Crystal & Symmetry & Case & lab value & Functional & Remark & Result \\
\hline
(100)-oriented ScRhPtIn surface & I$\bar{4}$m2 & 10.7 Å film & - & DFT-PBEsol & - & work function 4.04 eV \\
strontium tungstate (SrWO$_{4}$) & - & slab cut parallel to the (010) plane, about 12 Å thick (on the ordered crystal's own axes), with S for the outermost O & - & DFT-HSE06 & - & calculated direct band gap 2.903 eV \\
AlBAs2 & R3m & (11-20) surface, 9.2 Å film & - & HISS & - & calculated direct band gap 1.717 eV \\
(110)-oriented TiIrZnGa surface & F$\bar{4}$3m & 10.8 Å film & - & MS-PBEl & - & work function 4.38 eV \\
In$_{2}$GaAl$_{3}$N$_{6}$ & R3 & neutral v$_{\mathrm{In}}$ (site 1 of 2), 48-atom cell, from the pure elements & - & DFT (LDA) & doubtful: it includes the strain energy of another functional's geometry & energy of formation 6.59 eV \\
potassium dichloroiodate (KICl$_{2}$) & C2/c & (001) slab, 4.3 Å film & - & SG4 & - & valence band maximum below the vacuum level 6.07 eV \\
PdAu7 & Fm-3m & neutral Pd vacancy, 32-atom cell & - & DFT-PBEsol & - & mean density of states in a window of roughly ±0.4 eV centred on E$_{F}$ 0.294 states/eV per atom \\
MgSn2HgSe4 & P2/m & neutral Mg-on-Sn antisite (site 1 of 2), 32-atom cell, from the pure elements & - & DFT-HSE06 & doubtful: it includes the strain energy of another functional's geometry & energy of formation -1.97 eV \\
InAl$_{5}$P$_{5}$Sb & Cm & neutral Sb$_{\mathrm{Al}}$ (site 4 of 5), 36-atom cell, from the pure elements & - & DFT-HSE06 & doubtful: it includes the strain energy of another functional's geometry & energy of formation 2.62 eV \\
Zr$_{4}$RuRh & P4/mmm & neutral Zr$_{\mathrm{Rh}}$, 24-atom cell & - & DFT-HSE06 & - & mean density of states in a window of roughly ±0.4 eV centred on E$_{F}$ 0.728 states/eV per atom \\
TiTaWMo & F$\bar{4}$3m & neutral Mo$_{\mathrm{W}}$, 32-atom cell & - & r²SCAN-L & - & mean density of states in a window of roughly ±0.4 eV centred on E$_{F}$ 1.226 states/eV per atom \\
(010)-oriented anticotunnite lithium oxide surface & - & 9.3 Å film & - & DFT-PBEsol & - & valence band maximum below the vacuum level 3.84 eV \\
TaW$_{3}$S$_{2}$Se$_{6}$ & Pm & As$_{\mathrm{Se}}$ (site 5 of 6), 1 in 12 & - & DFT (LDA) & doubtful: it includes the strain energy of another functional's geometry & substitutional energy 1.46 eV \\
silicon phosphide (SiP) & R$\bar{3}$m & freestanding sheet, 1 layer & - & HISS & - & conduction band minimum below the vacuum level 3.89 eV \\
ordered Ga$_{0.625}$Al$_{0.375}$P$_{0.375}$As$_{0.625}$ & P3m1 & Si$_{\mathrm{Ga}}$ (site 1 of 5), 1 in 15 & - & DFT-r2SCAN & - & substitutional energy 1.74 eV \\
(110)-oriented RhPdZnGa surface & P4mm & 12.9 Å film & - & DFT-PBEsol & - & mean density of states in a window of roughly ±0.2 eV centred on E$_{F}$ 0.295 states/eV per atom \\
AuCu$_{6}$Sn$_{5}$ & P$\bar{6}$m2 & neutral v$_{\mathrm{Cu}}$ (site 3 of 3), 36-atom cell, from the pure elements & - & DFT-PBEsol & - & energy of formation 0.25 eV \\
ordered Mg$_{0.4}$Cd$_{0.6}$S & Imm2 & neutral Cd$_{\mathrm{Mg}}$, 30-atom cell & - & DFT-r2SCAN & - & average nearest-neighbor outward relaxation at the defect site 0.081 Å; largest displacement of a host atom 0.087 Å \\
LaRu$_{2}$AlO$_{6}$ & Pmn2$_{1}$ & - & - & MACE-MPA-0 (machine-learned potential) & - & bulk modulus B$_{0}$ 184 GPa \\
ordered Sn$_{0.5}$Ge$_{0.125}$Si$_{0.375}$ & Amm2 & Pb$_{\mathrm{Ge}}$, 1 in 4 & - & DFT-HSE06 & doubtful: it includes the strain energy of another functional's geometry & substitutional energy 0.82 eV \\
BiSF & P3m1 & - & - & PET-MAD-S 1.6+D3(BJ) (machine-learned potential) & - & formation enthalpy -1.41 eV atom⁻¹ \\
open-framework silicon (Si24) & - & - & band gap 1.29 eV (powder, optical absorption edge) & DFT-HSE06 & - & calculated largest energy gap near the Fermi level 1.143 eV; calculated gap between the highest occupied and lowest unoccupied levels 1.143 eV \\
(010)-oriented SnHgS$_{2}$ surface & P$\bar{1}$ & 10.4 Å film & - & HSEsol & - & work function 5.30 eV \\
MoNi$_{5}$ & F$\bar{4}$3m & W$_{\mathrm{Mo}}$, 1 in 4 & - & DFT-r2SCAN & - & mean density of states in a window of roughly ±0.4 eV centred on E$_{F}$ 0.911 states/eV per atom \\
(110)-oriented TiMnAl$_{2}$ surface & P4/mmm & 7.8 Å film & - & DFT-r2SCAN & - & surface formation energy 1.73 J m⁻² \\
(10$\bar{1}$0)-oriented NbCu$_{2}$ surface & P6$_{3}$/mmc & 12.5 Å film & - & DFT-PBEsol & - & mean density of states in a window of roughly ±0.2 eV centred on E$_{F}$ 1.123 states/eV per atom \\
ZrPt7Si2 & I4/mmm & (100) surface, 6.0 Å film & - & DFT-r2SCAN & - & surface formation energy 2.06 J m⁻² \\
KCuTe & P63/mmc & (11-20) surface, 6.6 Å film & - & DFT-HSE06 & - & conduction band minimum below the vacuum level 2.26 eV \\
Sc6PtCu5 & Cmmm & (010) surface, 6.8 Å film & - & DFT-r2SCAN & - & mean nearest-neighbour (NN) spacing 2.721 Å; slab thickness between the outermost nuclei 4.577 Å; shortest nearest-neighbor distance 2.620 Å \\
ordered La$_{4}$Si$_{0.5}$Ge$_{2.5}$ & I$\bar{4}$ & neutral N$_{\mathrm{i}}$, 28-atom cell & - & DFT-r2SCAN & - & largest displacement of a host atom 0.528 Å \\
Nb$_{2}$CSb & R$\bar{3}$m & - & - & PET-MAD-S 1.6 (machine-learned potential) & - & lowest optical phonon frequency at Γ (imaginary shown as negative) 98.05 cm^-1 \\
Na$_{2}$MgCoF$_{6}$ & R3 & - & - & PBEsol+DMFT & - & highest long-lived on-site d-electron moment in the paramagnetic (PM) phase 2.929 μ_B; largest instantaneous d-electron local moment 2.941 μ_B \\